First-principles data

At the HSE06 level, tetragonal Pt1 V1 (P4/nmm) shows a calculated E_g of 0.00 eV.
At the MACE-MPA-0 (machine-learned potential) level, rhombohedral O6 Sc2 Sn1 Zn1 (R3) (-1% [0001] uniaxial strain) shows a strain energy E_s of 0.633 meV atom⁻¹ and a σ (uniaxial, tension positive) of -1.682 GPa.
According to vdW-DF-C09, C (R-3m) (+3.6% uniaxial strain along [0001]) has a strain energy E_s of 1.936 meV atom⁻¹ and a σ (uniaxial, tension positive) of 1.759 GPa.
As measured, Cs2ZrBr6 (Fm-3m) has an optical gap of 3.76 eV (nanostructure, UV-visible absorption onset). According to evGW0@r2SCAN, vacancy-ordered double perovskite cesium hexabromozirconate has a calculated E_g of 5.53 eV.
At the r2SCAN level, monoclinic Al2 Cu1 Pd1 Ti2 (C2/m) shows a density ρ of 5.861 g/cm^3, an average nearest-neighbor distance of 2.633 Å, an a of 8.568 Å, a b of 5.121 Å, a c of 5.073 Å and a β (conventional cell) of 125.5 deg.
At the MACE-MPA-0 (machine-learned potential) level, orthorhombic Br2 Li5 N1 (Immm) (external pressure of 4 GPa) shows a volume per atom of 15.2 A^3/atom.
At the r2SCAN level, cubic Cr1 V1 (Pm-3m) shows an elastic stiffness constant C44 of 13.53 GPa and an isotropic Poisson ratio (VRH) of 0.426.
According to TM, tetragonal Al1 Mo1 Sb1 (I4mm) has an electronic density of states near the Fermi level (within about 0.2 eV) of 0.111 states/eV per atom.
According to PBEsol, orthorhombic Co1 Mn1 Ni4 (Pmm2) (external pressure of 20 GPa) has a total magnetic moment per atom of 0.69 μB per atom.
According to r2SCAN+D3(BJ)-ATM, monoclinic Cu2 Lu1 Te4 Y1 (P2/m) has a m_e* of 0.27 mₑ.
At the PET-MAD-S 1.6 (machine-learned potential) level, tetragonal As4 Be1 Si2 Zn1 (I-4) shows a lowest zone-center optical phonon frequency (negative if imaginary) of 103.7 cm^-1.
At the r2SCAN level, tetragonal Ba1 Cu1 Te2 (I-4m2) shows an elastic stiffness constant C13 of 34.05 GPa, an elastic stiffness constant C33 of 56.08 GPa, an elastic stiffness constant C44 of 19.12 GPa, a direction-averaged Drude plasma frequency of 2.929 eV, an ω_p (basal plane) of 2.419 eV and an intraband plasma frequency ω_p (E ∥ c) of 3.746 eV.
When unstrained GaAs (F-43m) is measured, the volume is 22.59 Å³/atom (diffraction). At the Tersoff (force field) level, cubic gallium monoarsenide (+3% [001] uniaxial strain) shows a volume per atom of 22.9 A^3/atom.
At the r2SCAN level, orthorhombic Be1 Cd4 Te5 (Imm2) shows a hole eff. mass (directional harmonic avg.) of 0.262 mₑ.
According to HSE06, orthorhombic Fe2 Mn1 Pd1 (Cmmm) (remark: not the ground state; doubtful) has a heat of formation of -0.09 eV atom⁻¹.
At the PET-MAD-S 1.6 (machine-learned potential) level, PbSi2 (P2/m) (remark: metallic, and in good metals electrons carry most of the heat; the lattice part leaves out scattering by electrons, so may be too high) shows an isotropic average of the lattice thermal conductivity tensor at 300 K of 7.399 W/mK and a κ_l,avg (300 K, no isotope scattering) of 7.541 W/mK.
According to PBEsol, Cs3RbAuI2Cl (Pm) has an isotropic aggregate V_S of 1.099 km s⁻¹ and a Debye temperature from elastic constants of 101.0 K.
At the HSE06+D3(BJ) level, trigonal Ga1 In5 S3 Se3 (P3m1) (under biaxial strain of +1.5% in the (0001) plane) shows a volume per atom of 26.4 A^3/atom.
Experimentally, unstrained MnCoNiSn (F-43m) has a saturation moment per atom of 1.2 μB (5 K, magnetisation isotherm to 50 kOe). According to HISS, quaternary Heusler MnCoNiSn (F-43m) (-1% biaxial strain in the (001) plane) has a total magnetic moment per atom of 1.53 μB per atom.
At the N12-SX level, cubic N2 Rb1 V1 (Fd-3m) shows a volume per atom of 17.3 A^3/atom.
At the PBEsol level, trigonal In3 N1 P1 Sb1 (P3m1) (remark: without LO-TO splitting) shows a highest optical phonon frequency at Γ of 483 cm^-1.
According to HLE16, monoclinic Al2 P2 S1 Se5 (Cm) has a calculated E_g of 0.64 eV.
According to HSE06, tetragonal Ca2 Co1 N1 Pt1 (P4/mmm) has an elastic stiffness constant C33 of 340.9 GPa, an elastic stiffness constant C44 of 32.08 GPa, an isotropic Poisson ratio (VRH) of 0.280, a longitudinal sound velocity v_l (polycrystalline) of 4.863 km s⁻¹, an isotropic aggregate V_S of 2.689 km s⁻¹ and a Debye temperature from elastic constants of 344.4 K.
At the PBEsol level, monoclinic F1 La2 O4 Tl1 (C2/m) shows a static ε_r of 24.4.
At the r2SCAN level, rhombohedral ordered Mg0.25Hg0.75Te (R3m) (remark: doubtful: the gap is so narrow that the bands may be crossed or inverted) shows a calculated lowest direct bandgap of 0.031 eV.
At the PBEsol level, WCu2In (P4/mmm) shows a density ρ of 12.08 g/cm^3, an average nearest-neighbor distance of 2.692 Å, an a of 2.819 Å, a c of 7.365 Å and a ⟨d_NN⟩ (Cu site, 12-fold coordination) of 2.749 Å.
According to PET-OMAD-S (machine-learned potential), MgCu2Zn (Fm-3m) (on the lattice of MgAg2Zn) has an elastic stiffness constant C11 of 43.78 GPa, an elastic stiffness constant C12 of 37.20 GPa and an elastic stiffness constant C44 of -12.96 GPa.
According to LDA, tetragonal In2 K1 Se4 Ta1 (I-42m) has a m_e* of 0.87 mₑ.
According to rev-vdW-DF2, tetragonal In1 Mg2 (I4/mmm) has a volume per atom of 23.0 A^3/atom.
According to HISS, tetragonal As1 Cu1 Pd1 (P4/nmm) has a lowest zone-center optical phonon frequency (negative if imaginary) of 55.97 cm^-1.
At the PET-MAD-S 1.6 (machine-learned potential) level, trigonal C5 Mo2 Si2 Ti1 (P3m1) shows an elastic stiffness constant C44 of 51.43 GPa, an isotropic Poisson ratio (VRH) of 0.319, a longitudinal sound velocity v_l (polycrystalline) of 7.892 km s⁻¹, an isotropic aggregate V_S of 4.069 km s⁻¹ and a Debye temperature from elastic constants of 596.1 K.
At the GW (G0W0@HSE06) level, cubic Ag3 Na1 Se4 Sn1 (P-43m) shows a calculated E_g of 1.69 eV.